PBE run on SrTiO3 (space group Amm2) finished: volume = 12.3 Å³/atom; vs lab value: SrTiO3 (Pm-3m): volume = 11.85 Å³/atom (diffraction)
PET-OMat-S (machine-learned potential) run on ZnTe (space group F-43m), +2.4% biaxial strain in the (001) plane finished: volume = 30.1 Å³/atom; vs lab value: unstrained ZnTe (F-43m): volume = 28.08 Å³/atom (diffraction)
PBEsol run on Fe2ZrSi2 (space group I4/mmm), +1.2% biaxial strain in the (001) plane finished: strain normal to the (001) plane = -1.260 %
LDA run on GaN (space group P6₃/mmc) finished: volume = 15.3 Å³/atom; vs lab value: GaN (P63mc): volume = 11.52 Å³/atom (diffraction)
GW (G0W0 from PBEsol) run on cubic antiperovskite Na₃OCl, +2% biaxial strain in the (001) plane finished: calculated smallest direct gap = 4.237 eV
PET-OMAD-S (machine-learned potential) run on Hf₃SnO₈ (space group Amm2) finished: volume = 11.1 Å³/atom
r²SCAN run on W₂Mo (space group Cmme) finished: density of states within about 0.2 eV of the Fermi level = 0.464 states/eV per atom
HSE06@PBE run on ordered Mg₀.₅Zn₀.₅Se (space group R3m) finished: calculated smallest direct gap = 2.634 eV